Formula	Symmetry	Case	Functional	Result	measured
pyrochlore Lu2O7V2	-	-	Boltzmann equation in r²SCAN+U	mean width of the phonons, as a share of their frequency, at 300 K by the Boltzmann equation in r2SCAN+U 13.33 %	-
arsenopyrite-type AsRuS	-	-	r²SCAN+rVV10	formation energy -0.62 eV per atom	-
orthorhombic cesium silver niobium selenide (CsAg2NbSe4)	Ama2, no. 40	-	r²SCAN+rVV10	calculated band gap 1.79 eV	-
Bi8Te3	R-3m	-	HSE06+D3	volume 32.3 Å³ per atom	-
orthorhombic zirconium cadmium oxide (Zr3CdO)	Cmcm, no. 63	(021) slab	r²SCAN	surface energy 1.58 J/m²	-
trigonal bismuth cadmium selenide (Bi4CdSe7)	P-3m1, no. 164	-	AMSET without the carriers' screening of phonons (r²SCAN's bands fitted to HSE06's, with spin-orbit coupling)	share of polar phonons in the pure crystal's scattering of electrons at 900 K 93 %; ratio of the best axis's peak power factor with electrons at 900 K by AMSET to the worst axis's at that doping 1000; peak power factor with electrons at 900 K by AMSET along the best axis 4.6 μW/(cm K²); conductivity with 10¹⁹ electrons per cm³ at 900 K by AMSET 71 S/cm; mobility with 10¹⁹ electrons per cm³ at 900 K by AMSET 35 cm²/(V s)	-
orthorhombic As4K2SiZn3	Ibam, no. 72	-	r²SCAN	volume 23.4 Å³ per atom	-
orthorhombic niobium chromium carbide (Nb2Cr2C3)	Cmcm, no. 63	-	r²SCAN	largest atomic moment 1.64 μB; magnetisation 0.00 T; size of the spin polarisation at Fermi level 0.00 %; lead of parallel spins over the best other order -101 meV per magnetic atom	-
Ti(SeO3)2	P21/c	-	TASK	calculated band gap 3.31 eV	-
tetragonal Mg2P4SiSn	I-4, no. 82	-	Boltzmann equation in r²SCAN	share of the lattice thermal conductivity that is tunnelling between modes at 300 K by the Boltzmann equation in r2SCAN 0.52 %; ratio of the best direction's lattice thermal conductivity to the worst's at 300 K by the Boltzmann equation in r2SCAN 1.02; lattice thermal conductivity in its worst direction at 300 K by the Boltzmann equation in r2SCAN 16.68 W/(m K); mean width of the phonons, as a share of their frequency, at 300 K by the Boltzmann equation in r2SCAN 0.60 %; mean lattice thermal conductivity in r2SCAN at 300 K 16.9 W/(m K)	-
perovskite lanthanum vanadium trioxide	Pnma, no. 62	-	r²SCAN+U, with HSE06's ε∞	highest vibration at Γ, with the longitudinal shift 708 cm⁻¹	-
monoclinic In4S2Te3	C2/m, no. 12	-	Eliashberg theory (on r²SCAN's linear response, with PBEsol's spin-orbit correction)	Sommerfeld coefficient γ in r2SCAN, with any correction for spin-orbit coupling 6.94 mJ/(mol K²); superconducting temperature by anisotropic Eliashberg theory in r2SCAN, with any correction for spin-orbit coupling 0.6 K; electron-phonon coupling λ 0.48; superconducting temperature by isotropic Eliashberg theory 0.5 K; London penetration depth without defects in r2SCAN, with any correction for spin-orbit coupling 70 nm; coherence length without defects in r2SCAN, with any correction for spin-orbit coupling 1301 nm	-
tetragonal intermetallic ScMgZr	I4/mmm, no. 139	-	r²SCAN	largest atomic moment 0.36 μB; magnetisation 0.00 T; size of the spin polarisation at Fermi level 0.00 %; lead of parallel spins over the best other order -14 meV per magnetic atom	-
cubic scandium molybdenum oxide (Sc3MoO6)	Ia-3, no. 206	-	HSE	volume 11.9 Å³ per atom	-
ZnBeO2	I-42d	temperature: 300, mass of: Be, mass: 65.4	Boltzmann equation in the hybrid HSE06, with Be's mass set to 65.4	mean lattice thermal conductivity at 300 K by the Boltzmann equation in HSE06, with one element's mass changed 29.19 W/(m K); lattice thermal conductivity in its best direction at 300 K by the Boltzmann equation in HSE06, with one element's mass changed 31.01 W/(m K); lattice thermal conductivity in its worst direction at 300 K by the Boltzmann equation in HSE06, with one element's mass changed 25.55 W/(m K); ratio of the best direction's lattice thermal conductivity to the worst's at 300 K by the Boltzmann equation in HSE06, with one element's mass changed 1.21; mean lattice thermal conductivity with one isotope of each element at 300 K by the Boltzmann equation in HSE06, with one element's mass changed 30.39 W/(m K); mean width of the phonons, as a share of their frequency, at 300 K by the Boltzmann equation in HSE06, with one element's mass changed 1.30 %	-
orthorhombic barium zinc oxysulfide	Cmcm, no. 63	-	r²SCAN	volume 19.5 Å³ per atom	volume 19.47 Å³/atom (240 K, diffraction)
monoclinic CdCu2GeS2Te2	C2, no. 5	-	B3LYP	volume 25.5 Å³ per atom	-
monoclinic niobium(IV) chloride	C2/m, no. 12	-	TASK	calculated excess of the least direct gap over the band gap in TASK 0.02 eV	-
tetragonal intermetallic RbSn	I41/acd, no. 142	temperature: 600, doping: 19	scattering in proportion to the density of states in r²SCAN with spin-orbit coupling	Seebeck coefficient with 10¹⁹ electrons per cm³ at 600 K, with scattering in proportion to the density of states -382 μV/K; Seebeck coefficient with 10¹⁹ holes per cm³ at 600 K, with scattering in proportion to the density of states 277 μV/K	-
triclinic Br2Cl6I3Sb	P-1, no. 2	-	optB86b-vdW	volume 32.6 Å³ per atom	-
trigonal tin telluride (Sn2Te3)	P-3m1, no. 164	-	the Boltzmann equation for a metal (on r²SCAN's electron-phonon coupling, with PBEsol's spin-orbit correction)	mean free path of electrons at 300 K in r2SCAN, with any correction for spin-orbit coupling 4.0 nm; phonon-limited resistivity at 300 K in r2SCAN, with any correction for spin-orbit coupling 69.30 μΩ cm; resistivity at 300 K of a square wire 8 nm wide in r2SCAN, with any correction for spin-orbit coupling 93.8 μΩ cm; Drude lifetime of the electrons at 300 K in r2SCAN, with any correction for spin-orbit coupling 5.6 fs; ratio of the highest to the lowest resistivity by direction 1.08; phonon-limited resistivity at 300 K along the best direction 67.60 μΩ cm	-
orthorhombic barium uranium nitride (Ba2UN3)	Cmme, no. 67	gap: own, wavelength: 193, period: 100, width: 30, height: 150	Meep, on r²SCAN	wire-grid extinction ratio at 193 nm 33.7 dB; wire-grid transmittance at 193 nm 28 %	-
orthorhombic Ag3S4Sb	Pmn21, no. 31	-	a fit to the RPA's screening (on r²SCAN's bands)	inverse range of the screening 1.23 Å⁻¹	-
hexagonal hafnium antimonide (Hf5Sb4)	P63/mcm, no. 193	-	r²SCAN	resistivity times mean free path 18.0 10⁻¹⁶ Ω m²; resistivity times mean free path, along the best axis 12.3 10⁻¹⁶ Ω m²; resistivity times mean free path, along the worst axis 23.6 10⁻¹⁶ Ω m²; spin polarisation of the current, negative for the minority spin 0.00 %	-
monoclinic yttrium indium sulfide (YIn3S6)	P21/m, no. 11	-	HSE06+D3	volume 20.7 Å³ per atom	-
Lu2Mo4O15	P21/c	-	HSE	net magnetic moment 0.00 μB per atom	-
rhombohedral Bi2S2Se	R3m, no. 160	-	r²SCAN with spin-orbit coupling	spin splitting at the conduction edge in r2SCAN 60 meV; linear coefficient of the conduction edge's spin splitting in r2SCAN 1.49 eV Å; share of Rashba's pattern in the conduction edge's spins in r2SCAN 100 %; share of the conduction edge's spins on one axis in r2SCAN 50 %; overall share of the conduction edge's spins on one axis in r2SCAN 50 %; valley splitting of the valence edge in r2SCAN 0.000 meV	-
zircon-type gadolinium orthovanadate	-	-	HSE06, on the structure from r²SCAN+U, of the electrons alone, at long wavelengths	refractive index 1.957; birefringence 0.184	-
monoclinic AsCdPSi	Cc, no. 9	-	r²SCAN	volume 22.5 Å³ per atom	-
monoclinic IO7VZn2	Pc, no. 7	-	Boltzmann equation in r²SCAN	share of the lattice thermal conductivity that is tunnelling between modes at 300 K by the Boltzmann equation in r2SCAN 28.00 %; ratio of the best direction's lattice thermal conductivity to the worst's at 300 K by the Boltzmann equation in r2SCAN 1.56; lattice thermal conductivity in its worst direction at 300 K by the Boltzmann equation in r2SCAN 1.26 W/(m K); mean width of the phonons, as a share of their frequency, at 300 K by the Boltzmann equation in r2SCAN 4.10 %; mean lattice thermal conductivity in r2SCAN at 300 K 1.7 W/(m K)	-
tetragonal calcium nickel silicide (CaNi2Si2)	I4/mmm, no. 139	-	r²SCAN	formation energy -0.65 eV per atom	-
BaSnF6	R-3	-	HSE	calculated band gap 7.87 eV	-